Nb2O5 (Pmma), +2% biaxial strain in the (001) plane by r2SCAN => lattice constant a 7.513 Å, lattice constant b 3.915 Å, cell parameter along the c axis 6.113 Å, mass per unit volume 4.910 g/cm^3, average nearest-neighbor distance ⟨d$_{NN}$⟩ 1.948 Å, shortest O–neighbor distance in the first coordination shell 1.911 Å [experiment: unstrained Nb2O5 (phase not stated): density 4.47 g/cm³]
ordered SnS$_{1.25}$Te$_{0.75}$ (#156), uniaxial strain ε = +1% along [1$\bar{1}$00] by r2SCAN+D3(BJ) => lattice constant a 3.844 Å, cell parameter along the c axis 24.91 Å, mass per unit volume 5.342 g/cm^3, average nearest-neighbor distance ⟨d$_{NN}$⟩ 2.703 Å, shortest Sn–neighbor distance in the first coordination shell 2.606 Å, maximum distance from Sn to its first-shell neighbors 2.900 Å
ScSe2 (C2/m) by r2SCAN => lattice constant a 14.26 Å, lattice constant b 3.896 Å, cell parameter along the c axis 5.373 Å, mass per unit volume 4.580 g/cm^3, average nearest-neighbor distance ⟨d$_{NN}$⟩ 2.583 Å, ∠(a, c) of the conventional cell 99.56 deg
Si$_{3}$Bi$_{4}$ (#215), under an applied pressure of 2 GPa by r2SCAN => lattice constant a 5.944 Å, mass per unit volume 7.276 g/cm^3, average nearest-neighbor distance ⟨d$_{NN}$⟩ 2.697 Å, ⟨d⟩ from the Si site to its 4 NNs 2.697 Å
Hf$_{3}$Si$_{3}$N$_{8}$ (#5), biaxial ε$_{∥}$ = +1%, (001) plane by r2SCAN => lattice constant a 9.360 Å, lattice constant b 7.410 Å, cell parameter along the c axis 6.607 Å, mass per unit volume 7.395 g/cm^3, average nearest-neighbor distance ⟨d$_{NN}$⟩ 1.799 Å, shortest Si–neighbor distance in the first coordination shell 1.696 Å
Ag$_{6}$HgGa (#123) by r2SCAN (remark: doubtful: the k-mesh, or the interpolation on it, may be too coarse) => lattice constant a 4.118 Å, cell parameter along the c axis 8.314 Å
SiH3Cl (Cmc21), at 1 GPa by HSE06+D3 => lattice constant a 6.823 Å, lattice constant b 5.385 Å, cell parameter along the c axis 8.132 Å, mass per unit volume 1.480 g/cm^3, average nearest-neighbor distance ⟨d$_{NN}$⟩ 1.591 Å, ⟨d⟩ from the Si site to its 3 NNs 1.471 Å
Sn$_{2}$Ge$_{5}$Se$_{7}$ (#166), biaxial ε$_{∥}$ = -3%, (0001) plane by r2SCAN => lattice constant a 3.923 Å, cell parameter along the c axis 71.70 Å, mass per unit volume 6.013 g/cm^3, average nearest-neighbor distance ⟨d$_{NN}$⟩ 2.819 Å, shortest Ge–neighbor distance in the first coordination shell 2.778 Å, maximum distance from Ge to its first-shell neighbors 2.800 Å
TaNb$_{2}$MoW$_{12}$ (#69), under an applied pressure of 8 GPa by r2SCAN => lattice constant a 6.317 Å, lattice constant b 8.960 Å, cell parameter along the c axis 17.85 Å, mass per unit volume 17.55 g/cm^3, average nearest-neighbor distance ⟨d$_{NN}$⟩ 2.720 Å, shortest Ta–neighbor distance in the first coordination shell 2.741 Å
ordered LiHf$_{0.5}$Zr$_{1.5}$N$_{3}$ (#8), under an applied pressure of 2 GPa by HSE06 => lattice constant a 16.31 Å, lattice constant b 3.222 Å, cell parameter along the c axis 5.584 Å, mass per unit volume 6.623 g/cm^3, average nearest-neighbor distance ⟨d$_{NN}$⟩ 2.172 Å, shortest N–neighbor distance in the first coordination shell 2.093 Å
FeCo$_{2}$Ni (#119), biaxial ε$_{∥}$ = +1.6%, (001) plane by PBEsol => lattice constant a 3.548 Å, cell parameter along the c axis 6.792 Å, mass per unit volume 9.029 g/cm^3, average nearest-neighbor distance ⟨d$_{NN}$⟩ 2.456 Å, shortest Ni–neighbor distance in the first coordination shell 2.456 Å, maximum distance from Ni to its first-shell neighbors 2.509 Å
Pb$_{3}$SnS$_{4}$ (#15), uniaxial strain ε = -1.5% along [001] by HSE06 (remark: doubtful: two programs disagree under PBEsol) => lattice constant a 14.61 Å
stannite-type Cu$_{2}$CdGeTe$_{4}$, biaxial ε$_{∥}$ = -1.2%, (001) plane by r2SCAN => lattice constant a 6.109 Å, cell parameter along the c axis 12.17 Å, mass per unit volume 6.014 g/cm^3, average nearest-neighbor distance ⟨d$_{NN}$⟩ 2.605 Å, shortest Cu–neighbor distance in the first coordination shell 2.563 Å, maximum distance from Cu to its first-shell neighbors 2.563 Å [experiment: unstrained Cu2CdGeTe4 (tetragonal, I-42m): a = 6.114 Å (XRD), density 6.05 g/cm³]
C$_{16}$H$_{12}$N$_{8}$S$_{2}$ (#2) by HSE06+D3 => lattice constant a 5.439 Å, lattice constant b 7.800 Å, cell parameter along the c axis 9.751 Å, mass per unit volume 1.583 g/cm^3, average nearest-neighbor distance ⟨d$_{NN}$⟩ 1.186 Å
tantalum(V) oxide (#12), uniaxial strain ε = +1.2% along [100] by r2SCAN => lattice constant a 8.532 Å, lattice constant b 6.758 Å, cell parameter along the c axis 5.659 Å, mass per unit volume 5.922 g/cm^3, average nearest-neighbor distance ⟨d$_{NN}$⟩ 1.875 Å, shortest Ta–neighbor distance in the first coordination shell 1.852 Å [experiment: unstrained Ta2O5 (α, tetragonal): density 8.37 g/cm³]
TaNb$_{4}$VC$_{3}$ (#8) by r2SCAN => lattice constant a 15.94 Å, lattice constant b 3.113 Å, cell parameter along the c axis 4.911 Å, mass per unit volume 8.718 g/cm^3, average nearest-neighbor distance ⟨d$_{NN}$⟩ 2.136 Å, ∠(a, c) of the conventional cell 91.64 deg
Ba$_{2}$LaIrO$_{6}$ (#12) by r2SCAN => lattice constant a 10.48 Å, lattice constant b 6.036 Å, cell parameter along the c axis 6.113 Å, mass per unit volume 7.383 g/cm^3, average nearest-neighbor distance ⟨d$_{NN}$⟩ 2.174 Å, ∠(a, c) of the conventional cell 125.3 deg
Ag$_{3}$BiSe$_{4}$ (#121), biaxial ε$_{∥}$ = -2.4%, (001) plane by r2SCAN => lattice constant a 5.957 Å, cell parameter along the c axis 12.62 Å, mass per unit volume 6.290 g/cm^3, average nearest-neighbor distance ⟨d$_{NN}$⟩ 2.620 Å, shortest Se–neighbor distance in the first coordination shell 2.607 Å, maximum distance from Se to its first-shell neighbors 2.709 Å
CeAuGe (P63mc), -0.8% biaxial strain in the (11-20) plane by PBEsol => lattice constant a 4.382 Å, cell parameter along the c axis 7.718 Å, mass per unit volume 10.52 g/cm^3, average nearest-neighbor distance ⟨d$_{NN}$⟩ 2.727 Å, shortest Au–neighbor distance in the first coordination shell 2.555 Å, maximum distance from Au to its first-shell neighbors 2.568 Å [experiment: unstrained CeAuGe (NdPdSb type, P63mc): a = 4.457, c = 7.91 Å]
Fe (Fm-3m), +0.5% uniaxial strain along [111] by PBEsol => lattice constant a 3.411 Å, mass per unit volume 9.344 g/cm^3, average nearest-neighbor distance ⟨d$_{NN}$⟩ 2.408 Å, shortest Fe–neighbor distance in the first coordination shell 2.408 Å, maximum distance from Fe to its first-shell neighbors 2.417 Å, mean transverse strain ε$_{trans}$ -0.083 % [experiment: unstrained Fe (cubic): density 7.86 g/cm³ (293 K); unstrained Fe (γ, fcc, Fm-3m): a = 3.59 Å]
Ga$_{6}$N$_{2}$P$_{3}$As (#156) by r2SCAN => lattice constant a 3.676 Å, cell parameter along the c axis 18.01 Å, mass per unit volume 4.840 g/cm^3, average nearest-neighbor distance ⟨d$_{NN}$⟩ 2.177 Å, shortest P–neighbor distance in the first coordination shell 2.289 Å, maximum distance from P to its first-shell neighbors 2.352 Å
C15 ZrCr$_{2}$, biaxial ε$_{∥}$ = -1.5%, (111) plane by r2SCAN => lattice constant a 7.063 Å, mass per unit volume 7.365 g/cm^3, average nearest-neighbor distance ⟨d$_{NN}$⟩ 2.622 Å, shortest Zr–neighbor distance in the first coordination shell 2.900 Å, maximum distance from Zr to its first-shell neighbors 3.113 Å, out-of-plane strain normal to (111) 1.704 % [experiment: unstrained ZrCr2 (phase not stated): density 6.8 g/cm³; unstrained ZrCr2 (C15, Fd-3m): a = 7.19 Å (baked, X-ray diffraction)]
ordered Ga$_{0.5}$Al$_{0.5}$Se$_{0.875}$S$_{0.125}$ (#156) by HSE06+D3 => lattice constant a 3.725 Å, cell parameter along the c axis 32.97 Å, mass per unit volume 4.073 g/cm^3, average nearest-neighbor distance ⟨d$_{NN}$⟩ 2.433 Å, shortest Ga–neighbor distance in the first coordination shell 2.369 Å, maximum distance from Ga to its first-shell neighbors 2.495 Å
C$_{16}$H$_{10}$HgN$_{4}$S$_{4}$ (#5), biaxial ε$_{∥}$ = -2.4%, (001) plane by HSE06+D3 => lattice constant a 22.66 Å, lattice constant b 4.958 Å, cell parameter along the c axis 8.137 Å, mass per unit volume 2.245 g/cm^3, average nearest-neighbor distance ⟨d$_{NN}$⟩ 1.258 Å, shortest S–neighbor distance in the first coordination shell 1.631 Å [experiment: C16H10HgN4S4 (C2): a = 23.066, b = 5.003, c = 8.022 Å (single crystal, 105 K, single-crystal diffraction, on the paper's own axes)]